DFT results

formula, symmetry, system, expt., functional, remark, calculated band gap [eV]
RhCo (001), I41/amd, 12.9 Å film, -, PBEsol+DMFT, -, 0.00
RhIn2 (10-10), P-62m, 19.2 Å film, -, HSE06 hybrid DFT, -, 0.00
LaYCo2 (010), Amm2, 10.0 Å film, -, r2SCAN meta-GGA, -, 0.00
AuAsO3 (100), C2/m, 7.3 Å film, -, HSE06 hybrid DFT, -, 1.14
MgHgZnS3 (010), Imm2, 8.0 Å film, -, HSE06 hybrid DFT, -, 2.54
Rb2NaAs, Cmcm, -, -, HSE06 hybrid DFT, -, 0.69
RuRh3Co2, P3m1, "(11-20) surface, 4.0 Å film", -, HSE06 hybrid DFT, -, 0.00
LaIr4Ge6 (001), I-42m, 4.5 Å film, -, optB88-vdW, -, 0.00
Zn2In3, P4/mbm, "(100) surface, 3.6 Å film", -, HSE06 hybrid DFT, -, 0.00
KLiCu2Cl4 (001), I222, 12.0 Å film, -, HSE06 hybrid DFT, -, 3.90
HgAs2, P-3m1, -, -, sX-LDA, -, 0.00
AuCu2Sn3, P-3m1, "(10-10) surface, 7.3 Å film", -, HSE06 hybrid DFT, -, 0.00
Zn4O3S, I-42m, "(100) surface, 9.6 Å film", -, GGA-PBEsol, -, 0.31
Na4Al3GaP4H4, Cm, -, -, HSE06 hybrid DFT, -, 2.93
Y2GaSn2, C2/m, -, -, HSE06 hybrid DFT, -, 0.00
Fe3Ni4Pd, Cmmm, -, -, GGA-PBEsol, -, 0.00
ZrAu3, Pmmn, -, -, HISS+SOC, -, 0.00
Pt3Ag2, R-3m, "(0001) surface, 11.7 Å film", -, r2SCAN+SOC, -, 0.00
VRu4Ge3 (100), I4/mmm, 6.3 Å film, -, GGA-PBEsol, -, 0.00
Rb2ReCl6, Fm-3m, "(111) surface, 11.5 Å film", -, HSEsol, not the ground state, 2.90
Ag2CdSiSe2Te2 (110), Fmm2, 15.1 Å film, -, HSE06 hybrid DFT, -, 1.80
EuOF (0001), R-3m, 6.4 Å film, -, BEEF-vdW, -, 0.00
ordered Cd0.8Zn0.2S, -, "(010)-oriented slab, about 10 Å thick ({110} on the underlying cubic axes), with Se for the outermost S", -, HSE06 hybrid DFT, -, 2.37
Ag2SiTe3 (010), Cmc21, 11.4 Å film, -, HSE12s, -, 1.48
Ca2Ge3O8, C2/m, -, -, HSE06 hybrid DFT, -, 5.09
Ir4Ag2Rh, Cmcm, -, -, r2SCAN meta-GGA, -, 0.00
ErAgSi, P-62m, -, -, HSE06 hybrid DFT, -, 0.00
LaCuGa, P-62m, "(10-10) surface, 6.1 Å film", -, BEEF-vdW, -, 0.00
ordered LaAs0.5Sb0.5, P4/mmm, -, -, TASK, -, 0.36
Mg2ZnBN3, I4/mmm, -, -, HSE06 hybrid DFT, -, 0.90
Sc4Ir2Si, -, "(0001)-oriented slab, about 15 Å thick (on the ordered crystal's own axes), with Y for the outermost Sc", -, r2SCAN meta-GGA, -, 0.00
α-CuAlBr4, -, -, "optical gap = 4.39 eV (powder, diffuse reflectance onset)", HSE12, -, 4.42